First-principles data

At the HSE06@PBE level, a 2D form of Pt₃S₃TeSe₂ shows a calculated VBM–CBM gap of 1.94 eV.
At the r2SCAN+rVV10 level, tetragonal HfZrNbN₃ [No. 107] (remark: doubtful) shows a density of states N(E) averaged over approximately E_F ± 0.4 eV of 0.299 states/eV per atom.
At the PBE level, tetragonal ordered Cd₀.₅Hg₀.₅Te [No. 115] shows a lattice parameter along the a axis of 4.707 angstrom and a lattice parameter c of 6.631 angstrom.
At the RPBE level, monoclinic TiMo₂IrO₈ [No. 10] shows a density of states N(E) averaged over approximately E_F ± 0.4 eV of 0.612 states/eV per atom and a max. atomic spin moment m_s of 0.003 μB.
At the r2SCAN level, the (110) surface plane of cubic ZnSe (6.0 Å film) shows a conduction band minimum below the vacuum level of 3.49 eV. In experiments on it, the electron affinity is 4.12 eV ((110) face, photoemission ionisation energy minus band gap).
At the PET-OMat-S (machine-learned potential) level, a neutral nitrogen-site vacancy (VN) (site 2 of 6) in monoclinic InGa₅N₆ [No. 8] (36-atom cell, from the pure elements) shows a formation energy of 2.84 eV.
According to r2SCAN, the (010) surface of Sn2Si3CGe4 [Imm2] (7.9 Å film) has a density of states N(E) averaged over approximately E_F ± 0.2 eV of 0.345 states/eV per atom.
At the PBEsol+D3(BJ) level, the (101̄0) surface plane of trigonal Ga₅AlN₆ [No. 157] (9.5 Å film) shows an ionization potential of 5.84 eV.
At the HSE06@PBE level, the (100) surface plane of β-Ga₂O₃ [No. 12] (6.1 Å film) shows an ionization potential of 8.41 eV.
According to EAM (force field), the (010) surface plane of orthorhombic ordered W₀.₅Mo₀.₅ [No. 74] (4.4 Å film) has a surface formation energy of 2.35 J m⁻².
At the PBE level, a neutral tungsten-site vacancy (VW) in hexagonal TaW₂N₃ [No. 187] (24-atom cell, from the pure elements) shows a formation energy of -2.13 eV.
According to PBEsol, the (100) surface plane of tetragonal Ca₂CuO₂Cl₂ [No. 139] (3.8 Å film) has a density of states N(E) averaged over approximately E_F ± 0.2 eV of 0.204 states/eV per atom.